{"formula": "ZrTaTi2V2Ru2", "sg": "P-4m2", "xc": "PBEsol", "mean density of states in a window of roughly ±0.4 eV centred on EF [states/eV per atom]": 1.137, "largest local magnetic moment (spin contribution) [Bohr magnetons]": 1.088}
{"formula": "V2AlN", "sg": "P63/mmc", "xc": "HSEsol", "mean density of states in a window of roughly ±0.2 eV centred on EF [states/eV per atom]": 0.417}
{"formula": "MnGe", "sg": "P6/mmm", "case": "spins ferromagnetic", "xc": "r2SCAN", "mean density of states in a window of roughly ±0.4 eV centred on EF [states/eV per atom]": 0.357, "electron spin polarization in an energy window around EF [%]": -26.29, "largest local magnetic moment (spin contribution) [Bohr magnetons]": 2.471, "experiment": "MnGe (B20 cubic, P213): ordered moment 1.83 μB (for Mn, 10 K, neutron powder diffraction)"}
{"formula": "Nb3Ru5Ni4", "sg": "Pmmm", "case": "-2% biaxial strain in the (100) plane", "xc": "AM05", "mean density of states in a window of roughly ±0.4 eV centred on EF [states/eV per atom]": 0.853}
{"formula": "TaNb2MoS8", "sg": "Pmm2", "case": "+1% uniaxial strain along [100], other dimensions held", "xc": "HSE06+D3(BJ)", "calculated energy gap [eV]": 0.00}
{"formula": "Ni4Au3", "sg": "I4/mmm", "xc": "HSE06", "remark": "doubtful: it includes the strain energy of another functional's geometry", "enthalpy of formation [eV atom⁻¹]": 0.02}
{"formula": "ilmenite-type ZnTiO3", "case": "+0.5% uniaxial strain along [0001]", "xc": "HSE06", "atomic volume [Å3/atom]": 10.4}
{"formula": "Sr3In2O6", "sg": "I4/mmm", "xc": "DD-PBE0", "calculated energy gap [eV]": 2.70}